With PBEsol, we obtain for SrRhF<sub>6</sub> (space group R-3, rhombohedral) a theoretical band-gap energy of 0.00 eV.
Calculations on RbKNaAs (space group P6<sub>3</sub>mc, hexagonal) (in the RbKNaSb lattice) with r2SCAN0 yield a theoretical band-gap energy of 1.20 eV.
With LDA, we obtain for SnHfNb2S8 (space group P2/m) a theoretical band-gap energy of 0.00 eV.
Calculations on Ca2RuIrGaSi (space group Pmm2) (+4.5% shear strain between [010] and [100]) with HSE06 yield a theoretical band-gap energy of 0.00 eV.
Calculations on HgSnBiP (space group I2<sub>1</sub>2<sub>1</sub>2<sub>1</sub>, orthorhombic) (in the HgSnBiAs lattice) with PBEsol yield a theoretical band-gap energy of 0.00 eV.
Calculations on Nb<sub>2</sub>WAl (space group P4/mmm, tetragonal) with HSE06 yield a theoretical band-gap energy of 0.00 eV.
With PBEsol, we obtain for W<sub>2</sub>IrRh (space group I4/mmm, tetragonal) a theoretical band-gap energy of 0.00 eV.
Calculations on RaAsH (space group R3m, rhombohedral) with HSE06 yield a theoretical band-gap energy of 1.57 eV.
With LDA, we obtain for LiLaYC<sub>3</sub>O<sub>9</sub>F (space group P3m1, trigonal) a theoretical band-gap energy of 3.73 eV.
When CdGeAs2 (I-42d) is measured, the band gap is 0.53 eV. Calculations on chalcopyrite CdGeAs<sub>2</sub> (space group I-42d, tetragonal) with r²SCAN (remark: doubtful: the gap is so narrow that the bands may be crossed or inverted) yield a theoretical band-gap energy of 0.10 eV.
Calculations on Rb2NaIrO6 (space group Fm-3m) with SCAN0 yield a theoretical band-gap energy of 2.02 eV.
With rSCAN, we obtain for Ti<sub>3</sub>Ta<sub>3</sub>C<sub>4</sub>Si<sub>2</sub> (space group P3m1, trigonal) a theoretical band-gap energy of 0.00 eV.
Calculations on HgBiSbF<sub>8</sub> (space group Cm, monoclinic) with DSH yield a theoretical band-gap energy of 6.07 eV.
With AM05, we obtain for SrMg<sub>3</sub>O<sub>4</sub> (space group Pm-3m, cubic) a theoretical band-gap energy of 2.04 eV.
With LDA, we obtain for AgMg3Zn2 (space group Amm2) a theoretical band-gap energy of 0.00 eV.
With HSE06, we obtain for LiMgRhH<sub>6</sub> (space group F-43m, cubic) a theoretical band-gap energy of 3.78 eV.